{"compound": "Hf3SnO8", "space_group": "P-4m2, #115", "system": "pressurized to 6 GPa", "method": "GGA-PBEsol", "calculated smallest direct gap [eV]": 2.788}
{"compound": "ordered GaTe0.25Se0.625S0.125", "space_group": "P3m1, #156", "system": "-1% uniaxial strain parallel to [11-20]", "method": "LDA", "calculated smallest direct gap [eV]": 0.194}
{"compound": "double perovskite Cs2AgInF6", "space_group": "Fm-3m", "system": "+3% uniaxial strain along [001]", "method": "HSE06@PBE", "calculated smallest direct gap [eV]": 3.941}
{"compound": "ordered PbS0.5Se0.5", "space_group": "P3m1, #156", "method": "HSE", "calculated smallest direct gap [eV]": 0.340, "observed": "PbS0.5Se0.5 (alloy, Fm-3m): band gap = 0.33 eV (300 K)"}
{"compound": "GeSb2Se4", "system": "sheet", "method": "LDA", "remark": "doubtful: the gap is so narrow that the bands may be crossed or inverted", "calculated smallest direct gap [eV]": 0.431}
{"compound": "MoCrO5S", "space_group": "Pm", "method": "HSEsol", "calculated smallest direct gap [eV]": 2.218}
{"compound": "HfS3", "space_group": "P2_1/m, #11", "system": "under uniaxial strain of -3% in the [001] direction, other dimensions fixed", "method": "HSE06@PBE", "calculated smallest direct gap [eV]": 1.982, "observed": "HfS3 (monoclinic ZrSe3-type, P21/m): smallest direct gap = 2.3 eV (nanostructure, UV-vis-NIR absorption)"}
{"compound": "ordered Ge1.5Si1.5N4", "space_group": "P-6, #174", "system": "-1% isotropic strain within the (0001) plane", "method": "HSE06@PBE", "calculated smallest direct gap [eV]": 4.913}
{"compound": "rock-salt CdS", "method": "GGA-PBE", "calculated smallest direct gap [eV]": 1.884, "observed": "CdS (P63mc): band gap = 2.4 eV (bulk)"}
{"compound": "ordered SrHf0.5Zr0.5O3", "space_group": "I4/m, #87", "method": "PW91", "calculated smallest direct gap [eV]": 3.808}
{"compound": "In3GaAl2N6", "space_group": "P3m1", "system": "-3% uniaxial strain along [0001], other dimensions held", "method": "HSE06@PBE", "calculated smallest direct gap [eV]": 1.370}
{"compound": "ScCu2GaO4", "space_group": "P-3m1, #164", "method": "PBE0", "calculated smallest direct gap [eV]": 4.149}